Calculated properties

Q: What does HSE06 give for SrCu₂GeS₄ (P3₂21, #154) (under uniaxial strain of +1.5% in the [112̄0] direction)?
A: The theoretical band gap is 2.5 eV.
In experiments on unstrained SrCu2GeS4 (trigonal), the band gap is 2.8 eV.

Q: What does HSE06 give for Sc2TeSe (R3m) (R3m order with 55% unlike pairs)?
A: The theoretical band gap is 0.0 eV.

Task: estimate the HISS result for NaCrSe2 (P-3m1).
Answer: theoretical band gap 1.8 eV

Task: estimate the r2SCAN result for Sm₂O₂Se (P3̄m1, #164).
Answer: theoretical band gap 0.0 eV

Task: estimate the vdW-DF result for Ti3CoIr2Si3 (P3m1) (on the lattice of Ti3CoNi2Si3).
Answer: theoretical band gap 0.0 eV

Task: estimate the HISS result for MgNi₂Te₃ (P6₃22, #182).
Answer: theoretical band gap 0.0 eV

Task: estimate the v2-sregTM result for Co₃Sn₂Pd₂Ni (P4̄m2, #115).
Answer: theoretical band gap 0.0 eV

Q: What does vdW-DF-cx give for Mg₃Al₂O₆ (R3m, #160)?
A: The theoretical band gap is 3.8 eV.

Q: What does GW (G₀W₀@r²SCAN) give for guanajuatite (Bi₂Se₃) (+1.5% isotropic strain within the (001) plane) (remark: doubtful: the step to a band edge, which was taken from another method's bands, may not hold here)?
A: The theoretical band gap is 1.4 eV.
Measurements on unstrained Bi2Se3 (R-3m) find a band gap of 0.29 eV.

Q: What does OFR2 give for SrGe₂Se₃ (Immm, #71) (using the SrSn₂Se₃ cell parameters)?
A: The theoretical band gap is 1.1 eV.

Q: What does r2SCAN give for Sc6MnAs2 (P-62m)?
A: The theoretical band gap is 0.0 eV.

Q: What does r2SCAN give for Sn₂SiGe₂ (R3m, #160)?
A: The theoretical band gap is 0.0 eV.

Q: What does HSE06+D3 give for C7H5P (Pc)?
A: The theoretical band gap is 3.8 eV.

Task: estimate the HSE06 result for Zr₂GeC MAX phase (+2.25% isotropic strain within the (0001) plane).
Answer: theoretical band gap 0.0 eV

Task: estimate the SCAN result for Sr₂AgO₂Br (R3̄m, #166).
Answer: theoretical band gap 3.3 eV

Task: estimate the r²SCAN+D3(BJ) result for W2MoS4Te2 (Cm) (-2% uniaxial strain along [010]).
Answer: theoretical band gap 0.9 eV

Q: What does PBEsol give for MgTa₂O₆ (C2/m, #12)?
A: The theoretical band gap is 4.4 eV.
Measurements on MgTa2O6 (P42/mnm) find an optical gap of 4.28 eV (at an unstated temperature, from the absorption edge in transmission, on a single crystal).

Q: What does r2SCAN give for BaMoO4 (I41/a) (at 16 GPa)?
A: The theoretical band gap is 4.3 eV.
Measurements on BaMoO4 (scheelite, I41/a) at ambient pressure find an optical gap of 4.5 eV (powder, ball-milled 5 h at 500 rpm, crystallite size 24 nm, UV-Vis absorption).

Q: What does r²SCAN+D3(BJ) give for TiSe₂ (P6₃mc, #186) (at a pressure of 3 GPa)?
A: The theoretical band gap is 0.0 eV.
When TiSe2 (1T, normal (undistorted) phase, P-3m1) at ambient pressure is measured, the band gap is 0.08 eV (single crystal, ARPES).

Task: estimate the PBEsol result for Mo₂IrPt₅ (Amm2, #38) ((001)-plane biaxial strain: +2%, cell clamped out of plane).
Answer: theoretical band gap 0.0 eV

Q: What does mBEEF give for ZrNbSi₂Bi₂ (P4mm, #99) (under uniaxial strain of +2.4% in the [001] direction)?
A: The theoretical band gap is 0.0 eV.

Task: estimate the AM05 result for B11 TiAu (P4/nmm, #129) (+1.5% isotropic strain within the (110) plane).
Answer: theoretical band gap 0.0 eV

Q: What does GW (G₀W₀@HSE06) give for ZrPt₂Se₆ (C2/m, #12) (-2.4% isotropic strain within the (001) plane)?
A: The theoretical band gap is 1.2 eV.

Task: estimate the optB88-vdW result for In₅Ga₃Se₇S (P3m1, #156) (at a pressure of 0.5 GPa).
Answer: theoretical band gap 0.5 eV